Simulation summary

Lu2FeAl3 (R-3m) | r2SCAN+rVV10 | cell volume per atom: 18.2 Å³/atom
rhombohedral Ni2LaSi (R-3m, rhombohedral) | PW91 | cell volume per atom: 17.6 Å³/atom [experiment: volume 17.63 Å³/atom (293 K, diffraction)]
orthorhombic ordered Hf0.75Zr0.25O2 (Pmm2, orthorhombic), +2% uniaxial strain along [010] | SevenNet-l3i5 (machine-learned potential) | cell volume per atom: 11.5 Å³/atom
rhombohedral RuBiO3 (R3c, rhombohedral), +2% biaxial strain in the (0001) plane | MACE-MPA-0 (machine-learned potential) | cell volume per atom: 12.9 Å³/atom
InAu7O4 (C2/m) | PBE | cell volume per atom: 19.3 Å³/atom
trigonal Co2Ru3 (P-3m1, trigonal) | PBE | cell volume per atom: 13.8 Å³/atom
cubic In3Au (Pm-3n, cubic) | optB88-vdW | cell volume per atom: 25.2 Å³/atom
HfNi2Si2 (I4/mmm), -0.8% biaxial strain in the (001) plane | PET-OMat-S (machine-learned potential) | cell volume per atom: 13.4 Å³/atom
rhombohedral bismuth ferrite, -2.25% biaxial strain in the (0001) plane | PBE | cell volume per atom: 12.4 Å³/atom [experiment: unstrained BiFeO3 (R3c): volume 12.47 Å³/atom (295 K, diffraction)]
monoclinic IrTaO4 (P21/c, monoclinic), at 20 GPa | r²SCAN | cell volume per atom: 9.7 Å³/atom
monoclinic ordered Zr0.25Ti0.75O2 (Cm, monoclinic), -2% biaxial strain in the (100) plane | PBE | cell volume per atom: 12.6 Å³/atom
cubic ZnO (zinc oxide) (F-43m, cubic), -1.5% uniaxial strain along [111] | PET-OMat-S (machine-learned potential) | cell volume per atom: 12.3 Å³/atom [experiment: unstrained ZnO (P63mc): volume 11.90 Å³/atom (293 K, diffraction)]
hexagonal MnCoP (P-62m, hexagonal), started as P-62m | SevenNet-l3i5 (machine-learned potential) | cell volume per atom: 11.3 Å³/atom [experiment: MnCoP (Pnma): volume 11.68 Å³/atom (diffraction)]
rhombohedral Ga7P4As3 (R3, rhombohedral), +1% biaxial strain in the (0001) plane | GFN1-xTB (tight binding) | cell volume per atom: 23.4 Å³/atom
trigonal ordered Cd0.5Zn0.5O (P3m1, trigonal), -1.5% uniaxial strain along [0001] | PET-OMat-S (machine-learned potential) | cell volume per atom: 14.6 Å³/atom
cubic calcium zirconate, at 1.5 GPa | PBEsol | cell volume per atom: 13.6 Å³/atom [experiment: CaZrO3 (Pm-3m) at ambient pressure: volume 12.99 Å³/atom (diffraction)]